Formula & Symmetry & System & Functional & Remark & Result & experiment \\
\hline
Zr4C3N & P4/mmm, #123 & - & r2SCAN & - & formation energy -1.3 eV per atom & - \\
Pb2Tl2KCs & P4mm, #99 & - & LDA & - & G_Hill 6.59 GPa; VRH-averaged elastic modulus E 17.51 GPa; elastic modulus C11 27.08 GPa; elastic modulus C12 11.59 GPa; elastic modulus C13 13.67 GPa; elastic modulus C33 21.98 GPa & - \\
Ag2Cu5 & I4/mmm & - & MACE-MPA-0 (machine-learned potential) & - & bulk modulus K 110 GPa & - \\
Ir3Ti & Pm-3m, #221 & on the lattice of TiNi3 & optB88-vdW & - & lowest Γ-point phonon frequency excluding acoustic modes (imaginary reported as negative) 197.5 1/cm & - \\
Cd3BeSe4 & I-42m, #121 & on the lattice of BeZn3Se4 & SCAN0 & - & calculated direct gap E_g,dir 3.514 eV & - \\
α-CF4 & C2/c, #15 & at 2 GPa & r²SCAN+D4 & - & volume 11 Å^3/atom & CF4 (C2/c) at ambient pressure: volume 13.28 Å³/atom (diffraction) \\
InSc2YN4 & P4/mmm, #123 & - & PET-MAD-S 1.6 (machine-learned potential) & - & volume 13 Å^3/atom & - \\
Zn3MgSe3Te & Amm2, #38 & +3% biaxial strain in the (001) plane, other dimensions held & PBEsol & - & E(ε) − E(0) 15.71 meV/atom; ⟨σ_∥⟩ (tension positive) 3.189 GPa & - \\
Ag2O3 & Fdd2, #43 & +1.5% uniaxial strain along [001] & HSE06 & without LO-TO splitting & highest phonon wavenumber at q = 0 (without LO–TO splitting) 603 1/cm & - \\
NbAsS & Immm, #71 & -3% uniaxial strain along [001] & HSE06 & - & calculated band-gap energy 0.0 eV & - \\
GaAl4As4Bi & I-4m2, #119 & - & LDA & - & calculated band-gap energy 0.4 eV & - \\
ZrSn2S3Se3 & P3m1 & - & GW (G0W0 from r²SCAN) & - & calculated band-gap energy 1.4 eV & - \\
TaCo2B4 & Immm & - & BEEF-vdW & - & formation energy -0.5 eV per atom & - \\
PtPdW & Cmcm, #63 & - & r²SCAN-L & - & near-Fermi-level density of states (DOS, window half-width ≈ 0.2 eV) 0.648 states/eV per atom & - \\
β-NaS & - & +3% biaxial strain in the (0001) plane, other dimensions held & GLLB-SC & - & calculated band-gap energy 3.0 eV & - \\
AuLiCu2 & P4/mmm & - & PBEsol & - & directionally averaged resistivity–mean free path product 9.749 10⁻¹⁶ Ω m²; ρ_0λ within the basal plane 9.967 10⁻¹⁶ Ω m²; bulk resistivity × MFP, c direction 9.339 10⁻¹⁶ Ω m²; VRH Poisson's ratio 0.329; v_L (polycrystal) 4.096 km s⁻¹; aggregate shear-wave velocity V_S 2.068 km s⁻¹ & - \\
SrS3 & Aea2 & - & HSE06 & - & formation energy -1.1 eV per atom & - \\
Ru3CuAl4 & P4/mmm & - & r²SCAN+SOC & - & near-Fermi-level density of states (DOS, window half-width ≈ 0.2 eV) 0.333 states/eV per atom & - \\
SrAgZnGa & R3m & - & PBEsol & - & formation energy -0.3 eV per atom & - \\
ZnFeBaF6 & P312, #149 & - & MACE-MPA-0 (machine-learned potential) & - & volume 16 Å^3/atom & - \\
K2ZnMgF6 & Fm-3m, #225 & - & LDA & - & volume 12 Å^3/atom & - \\
Sn2AlCuO6 & R3, #146 & at 8 GPa & rigid-ion Morse (force field) & - & volume 10 Å^3/atom & - \\
GePb2Te3 & P-3m1 & - & PBEsol & - & elastic modulus C13 36.37 GPa; elastic modulus C33 74.97 GPa; elastic modulus C44 51.35 GPa; VRH Poisson's ratio 0.227; v_L (polycrystal) 3.404 km s⁻¹; aggregate shear-wave velocity V_S 2.023 km s⁻¹ & - \\
ScHf4Ti & Amm2 & +2.4% biaxial strain in the (100) plane & PBEsol & - & volume 22 Å^3/atom & - \\